Q: What does HSE06 give for HgGeS (P3m1) (-1.2% biaxial strain in the (0001) plane)?
A: The calculated Eg (direct) is 1.503 eV.

Task: estimate the GGA-PBEsol result for LiTiRhPb (F-43m, no. 216) (external pressure of 5 GPa).
Answer: calculated Eg (direct) 1.444 eV

Task: estimate the HSE06 result for CdSnO3 (P2_1/m, no. 11) (-0.75% strain applied along the [010] axis).
Answer: calculated Eg (direct) 2.440 eV
As measured, unstrained CdSnO3 (Pnma) has an optical gap of 3.0 eV (at an unstated temperature).

Task: estimate the rVV10 result for GaPSe4 (P-42c, no. 112) (external pressure of 1 GPa).
Answer: calculated Eg (direct) 1.063 eV

Q: What does B1WC give for RaAuSeF (P4/nmm, no. 129) (-1.5% equibiaxial strain in (110), other strain components zero)?
A: The calculated Eg (direct) is 1.158 eV.

Q: What does HSE03+SOC give for HfTi2S6 (P-31m, no. 162) (same cell size and shape as HfNb2S6)?
A: The calculated Eg (direct) is 1.327 eV.

Task: estimate the HSE06+D3 result for CaN2Cl2 (C2/m, no. 12) (+2.4% equibiaxial strain in (001), other strain components zero).
Answer: calculated Eg (direct) 7.221 eV, elastic strain energy 2.618 meV per atom and half-trace of the in-plane stress tensor (compression negative) 0.882 GPa

Task: estimate the r2SCAN+rVV10 result for MgSiO3 (C2/m).
Answer: calculated Eg (direct) 5.731 eV
In experiments on MgSiO3 (enstatite, Pbca), the band gap is 8.8 eV (300 K, normal-incidence specular reflectance).